DFT results

PBEsol run on monoclinic IrRhPt₄Al₈ [P2/m, #10] finished: DOS within ~0.4 eV of EF = 0.162 states/eV per atom, polycrystalline shear modulus in the Voigt-Reuss-Hill approximation = 92.73 GPa, E_Hill = 237.1 GPa, highest zone-center phonon frequency of the computed cell = 411.5 1/cm, RhPt₂Al₄–IrPt₂Al₄ mixing energy (R3̄m endmembers as reference) = 0.338 meV atom⁻¹, Poisson's ratio (Voigt–Reuss–Hill average) = 0.278
PBEsol run on Lu2O2Se [P63/mmc], (11-20) surface, 5.6 Å film finished: surface energy per unit area = 1.17 J/m²
r2SCAN run on NaNiO2 [Pmmn], (100) surface, 8.4 Å film finished: DOS within ~0.2 eV of EF = 0.287 states/eV per atom, spin polarization P close to the Fermi level = -45.79 %, maximum site-projected spin moment = 1.516 Bohr magnetons
r2SCAN run on rhombohedral Yb₉Si₁₄Ge [R3, #146] (remark: doubtful) finished: DOS within ~0.4 eV of EF = 4.055 states/eV per atom
HISS run on cubic MgScRhPd [F4̄3m, #216], (110) surface, 4.5 Å slab finished: work function φ = 3.88 eV
rev-vdW-DF2 run on monoclinic Hf₃TaNb₃C₇ [Cm, #8], Vac_Hf⁰ (site 3 of 3), 42-atom supercell finished: DOS within ~0.4 eV of EF = 0.262 states/eV per atom
PBEsol run on orthorhombic MgRuIn₂ [Cmcm, #63], (010) surface, 10.5 Å slab finished: DOS within ~0.2 eV of EF = 0.415 states/eV per atom
r2SCAN+rVV10 run on 6R-TaSe2 [R3m], La substituting for Ta (site 1 of 2), 1 in 8 finished: substitutional energy = -0.41 eV
PBEsol run on TiRh8, (110) film, about 11 Å thick ({100} on the underlying cubic axes), with Pd for the outermost Rh finished: theoretical Eg = 0.00 eV
HSE06 run on cubic Mg₂Rh₆C [Fm3̄m, #225] finished: theoretical Eg = 0.00 eV
r2SCAN+rVV10 run on tetragonal Ti₃Cu₄ [I4/mmm, #139] finished: DOS within ~0.4 eV of EF = 0.473 states/eV per atom, spin polarization P close to the Fermi level = 3.67 %, maximum site-projected spin moment = 0.403 Bohr magnetons [measured: ordered moment 0.17 μB (single crystal, for Ti, 5 K, single-crystal neutron diffraction)]
vdW-DF2 run on Cr2AlC [R3m], Ti substituting for Cr (site 2 of 2), 1 in 14 (remark: doubtful: it includes the strain energy of another functional's geometry) finished: substitutional energy = -1.24 eV
PBEsol run on tetragonal Cs₂UI₅Br [I4mm, #107] finished: volume = 43.9 A^3/atom
r2SCAN run on hexagonal ScAuIn [P6̄m2, #187], (112̄0) surface, 11.6 Å slab finished: work function φ = 4.24 eV
LDA run on monoclinic Ge₄Bi₃InTe₁₀ [Pm, #6], Vac_Ge⁰ (site 2 of 4), pure-element reservoirs, 36-atom supercell (remark: doubtful: it includes the strain energy of another functional's geometry) finished: E_f = 1.30 eV
HSE12s run on hexagonal PdNiGe [P6̄2m, #189], (101̄0) surface, 16.1 Å slab finished: DOS within ~0.2 eV of EF = 0.228 states/eV per atom
PBEsol run on orthorhombic SrSn₂Te₃ [Immm, #71] finished: speed of sound (shear waves, polycrystal) = 1.938 km/s, Debye temperature from elastic wave velocities = 200.2 K
CAM-B3LYP run on cation-ordered rock-salt trilithium niobate, N_O (next to 3 Li and 3 Nb), site fraction 1/16 finished: theoretical energy gap between occupied and unoccupied states = 5.380 eV, net spin magnetization integrated over the cell = 1 Bohr magnetons, maximum site-projected spin moment = 0.546 Bohr magnetons
PBEsol run on Rb2AgCl7 [C2/m], (010) surface, 10.3 Å film finished: E_vac − E_VBM = 6.83 eV
r2SCAN run on cubic Mg₆In₂N [Fm3̄m, #225] finished: DOS within ~0.4 eV of EF = 0.386 states/eV per atom
HISS run on hexagonal Sc₂HfB₆ [P6/mmm, #191] finished: DOS within ~0.4 eV of EF = 0.192 states/eV per atom
PBEsol run on rhombohedral RhPtCu₂ [R3m, #160], (112̄0) surface, 4.0 Å slab finished: work function φ = 4.78 eV
r2SCAN run on monoclinic Sr₃Cr₂O₈ [C2, #5], (100) surface, 12.9 Å slab finished: surface energy per unit area = 0.74 J/m²
r2SCAN run on tetragonal TiPt₉Cu₂ [P4/mmm, #123], Vac_Pt⁰ (site 4 of 4), 48-atom supercell finished: DOS within ~0.4 eV of EF = 0.818 states/eV per atom